Simulation summary

trigonal HfSeTe (#164)
functional: PBE
density of states within about 0.2 eV of the Fermi level: 0.222 states/eV per atom

orthorhombic AgCuAs2S2 (#31), under uniaxial strain of -0.5% in the [100] direction
functional: PBE+D3
volume: 21.2 Å³ per atom

tetragonal HfTiSe4 (#115)
functional: PBEsol
remark: doubtful: the gap is so narrow that the bands may be crossed or inverted
calculated smallest direct gap: 0.097 eV

tetragonal PbSc2ZrO6 (#123)
functional: PBEsol
lowest optical phonon at the zone centre (negative if imaginary): -292.4 cm⁻¹

cubic HfPtSi (#216), +3% strain along [001], no Poisson relaxation
functional: HSE06@PBE
calculated band gap: 1.34 eV

InAlPAs (P3m1), +1.5% uniaxial strain along [11-20]
functional: PBE
energy relative to the unstrained cell: 1.506 meV/atom
uniaxial stress, positive in tension: 1.302 GPa

chalcopyrite CuGaS2 (#122), biaxial ε_∥ = +2.4%, (100) plane
functional: PBEsol
volume: 18.9 Å³ per atom
expt.: unstrained CuGaS2 (I-42d): volume 18.75 Å³/atom (diffraction)

GaAlPAs (Pmm2)
functional: PBEsol
longest distance from P to its first shell of neighbours: 2.381 Å

orthorhombic CdHgZnS3 (#44), +6.75% shear deformation between [001] and [100]
functional: HSE06@PBE
calculated smallest direct gap: 1.678 eV

monoclinic PtPd4RuSi3 (#6)
functional: PBE
density of states within about 0.2 eV of the Fermi level: 0.391 states/eV per atom

orthorhombic CdSn2ZnO4 (#44), P = 6 GPa
functional: r2SCAN+D3(BJ)
calculated smallest direct gap: 1.092 eV

Pt2PdNiSi4 (Pm), -2.4% biaxial strain in the (100) plane
functional: PBEsol
density of states within about 0.2 eV of the Fermi level: 0.283 states/eV per atom

rhombohedral SiGe (#166), biaxial ε_∥ = -0.75%, (0001) plane
functional: PW91
hole mass (harmonic mean over directions): 0.091 m_e
energy relative to the unstrained cell: 1.478 meV/atom
mean in-plane stress, positive in tension: -1.410 GPa

Ba2Zn3As2O2 (I4/mmm)
functional: PBEsol
remark: without LO-TO splitting
highest zone-center phonon frequency: 405 cm⁻¹

rhombohedral Nb4VC5 (#166), P = 4 GPa
functional: PET-MAD-S 1.6 (machine-learned potential)
volume: 10.7 Å³ per atom

2H-WSe2 (P63/mmc)
functional: PBE+D3(BJ)
remark: without LO-TO splitting
highest zone-center phonon frequency: 307 cm⁻¹
expt.: highest zone-centre phonon 310 cm⁻¹ (resonant Raman scattering)